Calculated properties

formula  symmetry  case  theory  remark  result  experimental value
copper diphosphide (CuP2)  P21/c, monoclinic  +1.5% shear, axes [010] and [001]  DFT (PBE)  -  E_strain 0.867 meV/atom; shear stress 1.118 GPa  -
chalcopyrite cadmium silicon arsenide  -  (001) in-plane biaxial strain of +1.5%  PET-OMat-S+D3(BJ) (machine-learned potential)  without LO-TO splitting  highest phonon wavenumber at q = 0 (without LO–TO splitting) 384 1/cm  -
InAlBN3  Cmcm, orthorhombic  -  PBE0@PBE  -  calculated E_gap 3.0 eV  -
Ga2TeSe  P-6m2, hexagonal  P-6m2-ordered, unlike-pair fraction 5%  PBE+D3(BJ)  -  density ρ 5.274 g/cm3; average nearest-neighbour interatomic distance 2.511 Å; lattice constant a 3.933 Å; lattice parameter c 32.53 Å  -
Ga5InN6  P3m1  -  DFT (PBE)  -  mean atomic volume 12 Å³/atom  -
Ruddlesden-Popper strontium orthotitanate  I4/mmm, tetragonal  external pressure of 6 GPa  r2SCAN meta-GGA  -  (V − V0)/V0 -3.849 %  -
PtCu3Sn4  P2/m, monoclinic  +2% biaxial strain parallel to (010), zero out-of-plane strain  r2SCAN+SOC  -  electronic DOS in a window of about ±0.2 eV centered on the Fermi energy 0.364 states/eV per atom  -
Al4InN5  R-3m, rhombohedral  -  DFT (PBEsol)  -  static relative permittivity 23  -
Ba2SrTi3O9  Cmmm, orthorhombic  external pressure of 4 GPa  PW91  -  calculated E_gap 1.8 eV  -
spinel germanium nitride  -  -1.5% axial strain in the [001] direction  PET-OMAD-S (machine-learned potential)  -  E_strain 1.872 meV/atom; uniaxial tensile stress (negative in compression) -4.049 GPa  -
pyrite-type OsS2  Pa-3  -  BLYP  -  E_f -0.3 eV/atom  formation enthalpy = -35 kcal/mol (298 K)
Al2Rh  P4/mmm, tetragonal  +6.75% shear, axes [100] and [001]  DFT (PBE)  -  average nearest-neighbour interatomic distance 2.499 Å; shortest bond length from Al to its first coordination sphere 2.473 Å; longest Al bond length in the first coordination shell 3.017 Å  -
Al5GaAs4Sb2  P1  -  DFT (PBE)  -  mean atomic volume 26 Å³/atom  -
NaYbS2  R-3m, rhombohedral  -2% axial strain in the [0001] direction  DFT (PBEsol)  -  mean atomic volume 21 Å³/atom  unstrained NaYbS2 (R-3m): volume = 22.07 Å³/atom (diffraction)
tetragonal PTO  P4mm, tetragonal  (110) in-plane biaxial strain of +2%  DFT (PBEsol)  -  static relative permittivity 66  unstrained PbTiO3 (P4mm): static permittivity = 190 (298 K)
D019 MoCo3  -  -  AM05  -  magnetic moment 0.2 μB/atom  -
GaAlNP  P3m1, trigonal  (0001) in-plane biaxial strain of +1.6%  r2SCAN meta-GGA  -  minimum optical phonon frequency ω_min at the Γ point (imaginary modes negative) 80.63 1/cm  -
GeSnO2  P4mm, tetragonal  -  SevenNet-l3i5 (machine-learned potential)  doubtful: it includes the strain energy of another functional's geometry  E_f -1.1 eV/atom  -
Nb2ZrGeO8  Pmm2, orthorhombic  -  DFT (PBEsol)  -  density ρ 6.212 g/cm3; average nearest-neighbour interatomic distance 1.998 Å; lattice constant a 3.484 Å; lattice parameter b 3.531 Å; lattice parameter c 10.38 Å; mean bond length between the Ge site and its 4 nearest neighbours 2.024 Å  -
tungsten disulfide (WS2)  -  freestanding sheet  PBE0@PBE  -  calculated minimum direct energy gap 2.971 eV  -
Pt2Pb7Sn  Cm, monoclinic  (001) in-plane biaxial strain of -0.5%  PET-OMAD-S (machine-learned potential)  -  mean atomic volume 26 Å³/atom  -
In3As2Sb  P3m1, trigonal  -  PET-OMAD-S (machine-learned potential)  -  incompressibility 47 GPa  -
ZnPbO2  P4mm, tetragonal  -  HSE06@PBE  -  calculated minimum direct energy gap 3.184 eV  -
Hf2N2O  Cmc21  on the lattice of Ti2N2O  DFT (PBE)  -  static relative permittivity 8  -
tetragonal stannous fluoride  -  -  GLLB-SC  -  calculated minimum direct energy gap 5.623 eV  -
TiMo3  R-3m  -  EAM (force field)  without LO-TO splitting  highest phonon wavenumber at q = 0 (without LO–TO splitting) 311 1/cm  -
Hg2CdSeTe2  I-4m2, tetragonal  -  DFT (PBEsol)  -  E_f -0.2 eV/atom  -
Cu2PtNi  R3m, rhombohedral  -  DFT (PBEsol)  -  mean atomic volume 12 Å³/atom  -
tantala (Ta2O5)  C2/m, monoclinic  -  r2SCAN meta-GGA  -  mean atomic volume 17 Å³/atom  Ta2O5 (Pmmm): volume = 12.73 Å³/atom (diffraction)
Sr3CaSe4  Cmmm, orthorhombic  (001) in-plane biaxial strain of -0.8%  DFT (PBE)  -  minimum optical phonon frequency ω_min at the Γ point (imaginary modes negative) 67.05 1/cm  -
chalcopyrite magnesium silicon nitride  -  +0.8% axial strain in the [001] direction  HSE06 hybrid DFT  -  calculated minimum direct energy gap 4.949 eV  MgSiN2 (Pna21): smallest direct gap = 6.35 eV (film, optical transmittance)
rhombohedral BiAlO3  R3c  +2.4% uniaxial strain along [0001]  DFT (PBEsol)  -  E_strain 3.973 meV/atom; uniaxial tensile stress (negative in compression) 5.063 GPa  -